Calculated properties

## BiRuLa₂O₆ (Fm3̄m)
GGA-PBE results
remark: doubtful: it includes the strain energy of another functional's geometry
formation energy from the elements: -1.82 eV atom⁻¹

## K2SbNbO6 (Fm-3m)
MACE-MPA-0 (machine-learned potential) results
average volume per atom: 13.1 Å^3/atom

## AlInMgO₄ (R3m), external pressure of 1.5 GPa
HSE results
computed band gap: 4.13 eV

## SnSi₃CGe₃ (Cm)
SevenNet-0 (machine-learned potential) results
average volume per atom: 19.8 Å^3/atom

## Si4SSe7 (C2)
SevenNet-l3i5 (machine-learned potential) results
Voigt–Reuss–Hill shear modulus: 13.37 GPa
polycrystalline Young's modulus (Hill): 32.25 GPa
ν (Hill average): 0.206
polycrystalline longitudinal elastic wave velocity v_l: 3.177 km s⁻¹
isotropic aggregate V_S: 1.934 km s⁻¹
θ_D from elastic constants: 212.1 K

## NaSb (P4/mmm)
GGA-PBEsol results
average volume per atom: 25.2 Å^3/atom
experiment: NaSb (P21/c): volume 29.80 Å³/atom (diffraction)

## ReSr₃H₇ (P6₃/mmc), uniaxially strained by +3% along [0001]
GGA-PBEsol results
average transverse strain: -0.737 %

## GaRbF₄ (I4̄m2)
GGA-PBE results
computed minimum direct band gap: 5.386 eV

## Al₃CoTi₂ (Pmm2)
GGA-PBEsol results
total magnetic moment per atom: 0.04 μB/atom

## h-BN, under biaxial strain of +1.5% in the (0001) plane
rev-vdW-DF2 results
electron effective mass: 0.52 m0

## Nb₄NaO₅F (P4/mmm)
SevenNet-l3i5 (machine-learned potential) results
c44: 24.06 GPa
ν (Hill average): 0.330
polycrystalline longitudinal elastic wave velocity v_l: 6.349 km s⁻¹
isotropic aggregate V_S: 3.198 km s⁻¹
θ_D from elastic constants: 448.9 K

## MnK₆Se₄ (P6₃mc), without spin polarization
GGA-PBE results
remark: doubtful: it includes the strain energy of another functional's geometry
energy relative to the FM-initialized state: 3180 meV per Mn atom

## LiSbO₂ (P4mm), uniaxially strained by +1.6% along [110]
rev-vdW-DF2 results
total energy per atom referenced to zero strain: 2.144 meV per atom
σ_uniaxial (tensile > 0): 2.862 GPa

## PtK₂C₂ (P3̄m1), under biaxial strain of -1% in the (0001) plane
GGA-PBE results
remark: doubtful
hole effective mass (harmonic mean over directions): 0.510 m0

## PbAl2O4 (Ama2)
GGA-PBE results
average volume per atom: 14.8 Å^3/atom
experiment: volume 14.14 Å³/atom (diffraction)

## Ni₆PtFe (Pmm2), under biaxial strain of -1% in the (010) plane
EAM (force field) results
average volume per atom: 11.0 Å^3/atom

## Mn₁₂V₃Hf (Pmm2)
GGA-PBE results
lattice constant a: 4.152 Å
b: 10.03 Å
lattice parameter c: 4.721 Å

## SnMg₂S₃ (P3̄m1)
GGA-PBEsol results
crystal density: 3.709 g cm⁻³
mean nearest-neighbor separation: 2.659 Å
lattice constant a: 3.788 Å
lattice parameter c: 9.492 Å
⟨d_NN⟩ (Mg site, 6-fold coordination): 2.625 Å

## PbSb2Te4 (R-3m), +3% biaxial strain in the (0001) plane
r²SCAN+rVV10 results
lattice constant a: 4.499 Å
lattice parameter c: 40.91 Å
crystal density: 6.678 g cm⁻³
mean nearest-neighbor separation: 3.122 Å
shortest bond length from Sb to its first coordination sphere: 3.045 Å
longest Sb–X distance (X = first-shell neighbor): 3.218 Å
experiment: unstrained PbSb2Te4 (R-3m): a = 4.35, c = 41.712 Å (X-ray diffraction)

## zinc-blende SiGe
GFN1-xTB (tight binding) results
average volume per atom: 23.1 Å^3/atom

## Cd₂SSe (P3m1), under biaxial strain of -2.4% in the (0001) plane
GGA-PBE results
remark: doubtful
mean electronic dielectric constant ε_∞: 7.172
mean long-wavelength refractive index: 2.678
experiment: Cd2SSe (alloy, P63mc): refractive index 2.35 (film, transmission)

## VHf (R3̄m)
r²SCAN results
Fermi-level density of states: 1.560 states/eV per atom
average band velocity magnitude at E_F: 3.925 10⁵ m/s

## Sn₂HF (P4̄m2), external pressure of 6 GPa
GGA-PBE results
average volume per atom: 17.0 Å^3/atom

## InScLi₂O₄ (I4̄m2)
SevenNet-l3i5 (machine-learned potential) results
remark: without LO-TO splitting
highest-frequency Γ mode without LO–TO splitting: 536 cm^-1